DFT results

Within DFT (PBEsol), Sc$_{2}$Rh$_{4}$Ag$_{2}$B [I4/mmm, tetragonal] is found to have an electronic DOS in a window of about ±0.4 eV centered on the Fermi energy of 0.412 states/eV per atom, a Voigt–Reuss–Hill shear modulus of 69.29 GPa, a Young's modulus (Voigt–Reuss–Hill average) of 184.1 GPa, an elastic tensor component C$_{11}$ of 304.4 GPa, an elastic tensor component C$_{12}$ of 86.39 GPa and an elastic tensor component C$_{13}$ of 141.5 GPa.
Within DFT (LDA), Fe$_{3}$Ni$_{2}$ [Pmna, orthorhombic] is found to have a total magnetic moment per atom of 1.80 μB per atom. In the lab, Fe0.6Ni0.4 (alloy, Fm-3m) shows a saturation moment per atom of 1.8 μB (experimental value quoted from Swartzendruber et al.).
Within HSE12s, a neutral Al-on-Hf antisite defect in HfCu$_{2}$Al [P6$_{3}$/mmc, hexagonal] (32-site supercell) is found to have an electronic DOS in a window of about ±0.4 eV centered on the Fermi energy of 0.311 states/eV per atom.
A neutral La vacancy (site 1 of 5) in La14YAl [P4/mmm] (32-atom cell, from the pure elements) was studied in DFT (PBEsol), where its E$_{f}$ equals 1.35 eV.
Within HSE12, an atomically thin sheet of ReTe$_{2}$ (rhenium ditelluride) [P$\bar{1}$, triclinic] (1-layer) is found to have a calculated smallest valence-to-conduction band gap at the same k-point of 1.896 eV.
Within DFT (r2SCAN), Be substituting for Ga (site 2 of 3) in Ga6SbAs5 [P31m] (1 in 18) (remark: doubtful) is found to have a substitutional energy of 0.63 eV.
CuPtSb [F$\bar{4}$3m, cubic] was studied in DFT (r2SCAN), where its a equals 6.094 Å, its density ρ equals 11.17 g cm⁻³, its mean nearest-neighbour distance equals 2.639 Å and its shortest interatomic contact equals 2.639 Å.
An atomically thin sheet of ScSbSeTe$_{2}$ [C2/m, monoclinic] (1-layer) was studied in DFT (LDA), where its electron affinity χ equals 4.38 eV.
Within hybrid DFT (HSE06), a (1 0 0)-oriented Na$_{2}$AgAsS$_{4}$ surface [I$\bar{4}$, tetragonal] (10.5 Å thick film) is found to have an electron affinity χ of 3.61 eV.
Within DFT (LDA), the (0 0 1) facet of PdPS (palladium phosphide sulfide) [P2$_{1}$3, cubic] (14.5 Å thick film) is found to have an electronic DOS in a window of about ±0.2 eV centered on the Fermi energy of 0.356 states/eV per atom.
a (11$\bar{2}$0)-oriented Ga$_{2}$AlBAs$_{4}$ surface [R3m, rhombohedral] (3.9 Å thick film) was studied in BEEF-vdW (remark: doubtful: it includes the strain energy of another functional's geometry), where its E$_{surf}$ equals 0.42 J m⁻².
Within HSE06+D3(BJ), Te on the I site in AuI (gold(I) iodide) [Cmme, orthorhombic] (1 out of 16) is found to have a calculated widest band gap in the vicinity of the Fermi level of 1.123 eV, a net spin magnetisation per cell of 1 Bohr magnetons and a maximum spin magnetic moment on a single atom of 0.586 Bohr magnetons.
An atomically thin sheet of ordered WSe$_{0.5}$Te$_{1.5}$ [Cm, monoclinic] (1-layer) was studied in r2SCAN+SOC (remark: doubtful: it includes the strain energy of another functional's geometry), where its E$_{f}$ equals -0.15 eV atom⁻¹.
The (11-20) surface of PtSbSe [P3m1] (3.9 Å film) was studied in DFT (PBEsol) (remark: doubtful), where its electronic DOS in a window of about ±0.2 eV centered on the Fermi energy equals 0.623 states/eV per atom.
Within DFT (LDA), Cd on the Ga site (site 4 of 4) in ordered GaAs$_{0.5}$Sb$_{0.5}$ [P1, triclinic] (1 out of 16) (remark: doubtful: it includes the strain energy of another functional's geometry) is found to have a substitutional energy of 0.90 eV.
a (1 0 0)-oriented MgTiIrPt surface [I$\bar{4}$m2, tetragonal] (6.2 Å thick film) was studied in DFT (r2SCAN), where its E$_{surf}$ equals 2.08 J m⁻².
GaGe2Bi [I-42d] was studied in DFT (r2SCAN), where its a equals 6.023 Å and its c lattice constant equals 12.12 Å.
Within DFT (r2SCAN), a neutral Se vacancy (next to 2 Cd and 2 Zn) in ordered Cd$_{0.5}$Hg$_{0.25}$Zn$_{0.25}$Se [Amm2, orthorhombic] (32-site supercell) is found to have an average outward displacement of the defect's nearest neighbors of -0.003 Å and a maximum displacement of a host atom from its unrelaxed position of 0.710 Å.
Bi on the Si site (site 1 of 3) in Co$_{6}$HfZr$_{2}$Si$_{6}$ [I4/mmm, tetragonal] (doped with 8.33% bismuth) was studied in DFT (PBEsol), where its electronic DOS in a window of about ±0.4 eV centered on the Fermi energy equals 0.615 states/eV per atom.
I on the S site in BeCu$_{2}$SiS$_{4}$ [I$\bar{4}$2m, tetragonal] (1 out of 20) was studied in hybrid DFT (HSE06), where its a equals 5.070 Å, its c lattice constant equals 10.79 Å, its average of the 4 shortest interatomic distances from the doping site equals 2.614 Å and its ΔV/V (per-atom volumes) equals 3.085 %.
Within DFT (PBEsol), Ge on the In site in MnAgIn$_{2}$Te$_{4}$ [I$\bar{4}$2m, tetragonal] (1 out of 8) is found to have an electronic DOS in a window of about ±0.4 eV centered on the Fermi energy of 0.308 states/eV per atom, an electron spin polarization in an energy window around E$_{F}$ of -54.57 %, a net spin magnetisation per cell of 17.21 Bohr magnetons and a maximum spin magnetic moment on a single atom of 3.965 Bohr magnetons.
Ag$_{4}$ZnIn$_{2}$ [C2/m, monoclinic] was studied in DFT (LDA) (remark: doubtful: it includes the strain energy of another functional's geometry), where its E$_{f}$ equals 0.02 eV atom⁻¹.
Within PET-OMat-S (machine-learned potential), CdZn2STeSe [I212121] is found to have a Voigt–Reuss–Hill shear modulus of 21.94 GPa, a Young's modulus (Voigt–Reuss–Hill average) of 58.03 GPa, a maximum phonon frequency at Γ (simulation cell) of 262.0 cm⁻¹, an excess enthalpy over a mechanical mixture of C222 CdZn$_{2}$STe$_{2}$ and C222 CdZn$_{2}$SSe$_{2}$ of 10.66 meV/atom, a ν (Hill average) of 0.322 and a polycrystalline longitudinal sound velocity of 3.844 km s⁻¹.
Within DFT (PBEsol), a neutral Sc vacancy (site 1 of 4) in ordered Sc$_{0.875}$Al$_{0.125}$N [Pmmm, orthorhombic] (32-site supercell) (remark: doubtful) is found to have a net spin magnetisation per cell of 0.393 Bohr magnetons and a maximum spin magnetic moment on a single atom of 0.065 Bohr magnetons.